Calculated properties

Q: What does r2SCAN give for LuAgAl (P-62m)?
A: The ρ_calc is 8.50 g/cm³, the E_coh per atom is 3.96 eV/atom and the DOS at the Fermi level is 0.47 per eV per atom.

In the lab, BeB2 (phase not stated) shows a formation enthalpy of -15.5 kcal/mol (298 K).
Q: What does PBE give for beryllium diboride (P6/mmm)?
A: The formation energy is 0.12 eV/atom.

Q: What does r2SCAN+rVV10, harmonic give for Ba(OH)2·H2O (Pm)?
A: The lowest zone-center optical phonon frequency from r2SCAN (imaginary modes shown as negative) is 98 cm^-1, the largest vibrational wavenumber at the Brillouin-zone centre (r2SCAN, LO shift omitted) is 3804 cm^-1, the r2SCAN minimum phonon frequency ω_min over cell-doubling modes (< 0 if imaginary) is 34 cm^-1, the most negative vibrational frequency with the r2SCAN meta-GGA (0 if all frequencies are real) is 0 cm^-1, the r²SCAN maximum phonon frequency ω_max is 3807 cm^-1 and the mode-averaged phonon frequency ω_avg from the r2SCAN meta-GGA is 953 cm^-1.

Task: estimate the r2SCAN result for Th3Al2C2 (I4/mmm).
Answer: computed VBM–CBM gap 0.00 eV

As measured, InSb2Se4Br (C2/m) has a band gap of 1.35 eV (UV-vis diffuse reflectance).
Q: What does HSE06 give for InSb2Se4Br (C2/m)?
A: The computed VBM–CBM gap is 1.60 eV.

Q: What does r2SCAN+rVV10 give for rubidium nickel tribromide (Pm-3m)?
A: The ρ_calc is 4.81 g/cm³, the energy relative to competing phases is 56 meV atom⁻¹ and the E_coh per atom is 3.21 eV/atom.

Task: estimate the r2SCAN result for CsAgCl2 (P4/nmm).
Answer: B_0 20 GPa

Q: What does HSE06+D3 give for CuSbTeSe (P3m1)?
A: The net magnetic moment μ is 0.00 μ_B/atom.

Task: estimate the r2SCAN result for Cu2ZnTcO6 (P-1).
Answer: formation energy -1.16 eV/atom

Task: estimate the r2SCAN result for TlGdTe2 (R-3m).
Answer: formation energy -1.24 eV/atom

Q: What does r2SCAN+rVV10 give for KAg2BS3 (Imm2)?
A: The ρ_calc is 4.14 g/cm³, the energy relative to competing phases is 48 meV atom⁻¹ and the E_coh per atom is 3.84 eV/atom.

In experiments on TiNiGe (NiTiSi type, Pnma), the density is 7.11 g/cm³ (293 K, X-ray density, X-ray diffraction).
Q: What does r2SCAN give for TiNiGe (P63mc) (no spin)?
A: The ρ_calc is 7.08 g/cm³, the E_coh per atom is 5.11 eV/atom and the DOS at the Fermi level is 0.23 per eV per atom.

Q: What does r2SCAN give for IrSiSb (Pmn21)?
A: The V/N is 18.5 A^3/atom.

Q: What does r2SCAN give for NiGeAs (Pmn21)?
A: The V/N is 15.6 A^3/atom.

Q: What does r2SCAN+rVV10 give for MgZn3Te4 (Pmn21)?
A: The formation energy is -0.64 eV/atom.

Task: estimate the r2SCAN+rVV10 result for LiHfI4 (P-1).
Answer: formation energy -1.04 eV/atom

Task: estimate the r2SCAN+rVV10 result for GdThO2N (P-3m1).
Answer: computed VBM–CBM gap 3.20 eV

Q: What does r2SCAN give for β-SrGe(PO4)2?
A: The formation energy is -2.55 eV/atom.

In the lab, VB2 (P6/mmm) shows a Young's modulus of 510 GPa.
Task: estimate the r2SCAN result for vanadium diboride (P63/mmc).
Answer: shear modulus μ 244.3 GPa and E 565 GPa

Task: estimate the r2SCAN+rVV10 result for Na2BaSe2 (Cmc21).
Answer: computed E_g (direct) 2.76 eV

Task: estimate the r2SCAN result for Cu3Ru4O12 (Im-3).
Answer: V/N 10.4 A^3/atom

Q: What does r2SCAN give for Ba2MnH6 (Fm-3m)?
A: The V/N is 13.8 A^3/atom.

Task: estimate the r2SCAN result for KBaTe4 (P4/nbm).
Answer: net magnetic moment μ 0.00 μ_B/atom

Task: estimate the PBE result for silver metaphosphate (R3).
Answer: formation energy -1.49 eV/atom

Q: What does r2SCAN give for Rb2Co3O2(SO4)2 (C2/m)?
A: The V/N is 21.2 A^3/atom.

Task: estimate the r2SCAN+U result for Rb3NiO2(CO3) (P-1).
Answer: V/N 18.7 A^3/atom

Q: What does the learned potential PET-MAD, at its own relaxed structure and not DFT's give for Ba4CuO5 (P21/m)?
A: The MLIP-relaxed volume is 19.37 A^3/atom, the MLFF-predicted E_form after MLFF relaxation is -2.361 eV/atom and the energy relative to competing phases from a machine-learning potential at its own optimized geometries is 79 meV atom⁻¹.

Task: estimate the r2SCAN result for VWRh6B2 (Fm-3m).
Answer: maximum local magnetic moment 2.15 Bohr magnetons, μ_0M 0.27 T, abs(P(E_F)) 81 % and min(E_non-FM) − E_FM 46 meV per magnetic atom

Task: estimate the PBE result for Sc2Mo4Al3B6 (R-3m).
Answer: ρ_calc 5.51 g/cm³, energy relative to competing phases -30 meV atom⁻¹, E_coh per atom 6.02 eV/atom and DOS at the Fermi level 0.54 per eV per atom

Task: estimate the r2SCAN+U result for dysprosium chromate (I41/amd).
Answer: ρ_calc 5.88 g/cm³ and energy relative to competing phases -14 meV atom⁻¹

Q: What does a learned potential, harmonic, on a structure that the potential relaxed and DFT didn't give for TmAlTeO6 (P312)?
A: The frequency of the softest zone-centre optic mode with a machine-learning interatomic potential (negative when imaginary) is -68 cm^-1, the ω_max(Γ) (MLIP, no LO-TO splitting) is 676 cm^-1, the minimum phonon frequency over cell-doubling q-points with a machine-learned interatomic potential (negative values denote imaginary frequencies) is -49 cm^-1, the most negative phonon frequency (MLIP, 0 if no imaginary modes) is -68 cm^-1 and the upper limit of the phonon spectrum predicted by an ML potential is 740 cm^-1.

When LaMnO3 (Pnma) is measured, the formation enthalpy is -1425 kJ/mol (298.15 K, experimental standard enthalpy).
Task: estimate the r2SCAN+U result for LaMnO3 (R-3c).
Answer: formation energy -3.01 eV/atom